Crystal; Symmetry; Theory; Volume per atom [Å³ per atom]; measured
Ca₂ScC₃; Immm; optB86b-vdW; 16.3; -
LuCuCd; P6₃/mmc; r²SCAN+SOC; 19.8; -
YC2; P6/mmm; MACE-MPA-0 (machine-learned potential); 10.2; YC2 (I4/mmm): volume = 13.95 Å³/atom (diffraction)
Hg₃SbAs₂P₃; P31m; rVV10; 27.6; -